[MACE-MPA-0 (machine-learned potential)] Al2Ga5SbAs6 (R3m), uniaxial strain ε = +3% along [11-20] (remark: without LO-TO splitting): top optical phonon = 329 cm⁻¹
[r²SCAN] Rb2CdF4 (I4/mmm), +1.6% biaxial strain in the (001) plane: computed smallest direct gap = 5.599 eV
[DFT-LDA] Cs3TaO8 (cesium tantalum oxide) (I-42m): volume = 17.3 Å³ per atom
[PBEsol+DMFT] V3Se (vanadium selenide) (Pm-3n), same cell size and shape as Nb3Se: largest lasting moment of a d shell in the paramagnet = 0.379 μB, largest instantaneous moment of a d shell = 2.061 μB, mass enhancement of the quasiparticles = 1.465
[GGA-PBEsol] Pb8Si7C (R3m): elastic constant C33 = 90.22 GPa, elastic constant C44 = 16.46 GPa, Poisson's ratio (Hill average) = 0.318, longitudinal speed of sound in a polycrystal = 3.319 km/s, transverse speed of sound in a polycrystal = 1.715 km/s, elastic Debye temperature = 188.1 K
[r²SCAN] RbNa2As (rubidium sodium arsenide) (Fm-3m): hole mass (harmonic mean over directions) = 0.305 m_e
[LDA (VWN)] Mg3HgSe4 (P-43m): computed smallest direct gap = 1.190 eV
[r²SCAN+D3(BJ)] Sr2PtH4 (strontium platinum hydride) (I4/mmm) (remark: without LO-TO splitting): top optical phonon = 2067 cm⁻¹
[PET-OMat-S (machine-learned potential)] intermetallic TiFeNiAl (F-43m), (001) biaxial strain, ε = +4.5%: lowest optical phonon at the zone centre (negative if imaginary) = 176.3 cm⁻¹
[HSE06+BSE] Mg2ScTaO6 (magnesium scandium tantalum oxide) (R3), (0001) biaxial strain, ε = -0.75%: binding energy of the lowest direct exciton = 1.057 eV, energy of the lowest bright exciton = 5.184 eV, refractive index at 589 nm with excitons = 2.118
[r²SCAN+D3(BJ)] beta-trisilicon tetranitride, uniaxial strain ∥ [11-20]: -2.25%, transverse dimensions constant: computed smallest direct gap = 5.180 eV [experiment: unstrained Si3N4 (cubic spinel, Fd-3m): band gap 4.8 eV (powder, soft X-ray absorption and emission spectroscopy)]
[HSE] Heusler SnFe2Ti (Fm-3m), sheared by +1.8% between the [001] and [110] axes (remark: without LO-TO splitting): top optical phonon = 298 cm⁻¹